With r2SCAN+rVV10, we obtain for trigonal KB5C (P3_1) a volume of 9.9 A^3/atom.
With r2SCANh, we obtain for monoclinic ordered Ba0.125Ca0.875Ta2O6 (Cm) (spin polarisation off) a volume of 13.1 A^3/atom.
With r²SCAN, we obtain for tetragonal NaYC (I4/mmm) a volume of 23.0 A^3/atom.
In the lab, BiSeI (Pnma) shows a volume of 32.34 Å³/atom (293 K, diffraction). With rev-vdW-DF2, we obtain for BiSeI (P321) a volume of 36.5 A^3/atom.
Calculations on orthorhombic BeSiAs2 (Pmc2_1) with HSE yield a volume of 18.8 A^3/atom.
Calculations on monoclinic Fe4Ni15Ge (Cm) with r²SCAN yield a volume of 10.9 A^3/atom.
Calculations on tetragonal Cs2Ca6Au2SnSb3 (P4mm) with r2SCAN+rVV10 yield a volume of 32.6 A^3/atom.
Calculations on rhombohedral Zr3Re5Os (R-3) with r²SCAN yield a volume of 17.2 A^3/atom.
With B3LYP, we obtain for Ca27SnC27Se8 (P-6m2) a volume of 19.7 A^3/atom.
Experimentally, ThB2O5 (C2/c) has a volume of 12.59 Å³/atom (diffraction). Calculations on trigonal ThB2O5 (P3_121) with r²SCAN yield a volume of 9.9 A^3/atom.
With r²SCAN, we obtain for monoclinic La2MnNbO6 (P2_1/c) a volume of 13.3 A^3/atom.
Calculations on K2Ir8BeAl5Ge2 (I4/mmm) with r2SCAN+rVV10 yield a volume of 16.5 A^3/atom.